DFT results

crystal & symmetry & case & functional & volume per atom [A^3/atom] & experiment \\
\hline
Sr2MnOsO6 & I-4 & - & r2SCAN & 12.0 & - \\
SrMg2Hf3N6 & C2/m & - & r2SCAN & 12.5 & - \\
CaRu2O6 & P-31m & - & r2SCAN & 12.7 & - \\
BaNi2Al9 & P6/mmm & - & r2SCAN & 17.8 & - \\
LiFeScS3 & R3c & - & r2SCAN+rVV10 & 16.6 & - \\
TaMoTe4 & P-62m & - & r2SCAN+rVV10 & 26.2 & - \\
Na3NpO4 & Fmmm & - & r2SCAN & 13.2 & volume = 13.41 Å³/atom (298 K, diffraction) \\
Na3TaS4 & I-43m & - & r2SCAN & 22.9 & - \\
TiFeNiGa & F-43m & - & r2SCAN & 12.5 & - \\
Cs2HgPb & Cmcm & - & r2SCAN+rVV10 & 45.7 & - \\
BaIr & Cmcm & non-spin-polarized & r2SCAN & 30.9 & - \\
Co(OH)Cl & P6_3mc & - & r2SCAN+rVV10 & 12.3 & - \\
Sr2Hf2Ta2O11 & C2/c & - & HSE06 & 12.6 & - \\
BaSrHg2O4 & Pnnm & - & r2SCAN & 21.9 & - \\
Ba2CaSeO6 & Fm-3m & - & PBE & 14.2 & - \\
RbNbO3 & P4mm & - & r2SCANh & 16.1 & RbNbO3 (P-1): volume = 17.24 Å³/atom (diffraction) \\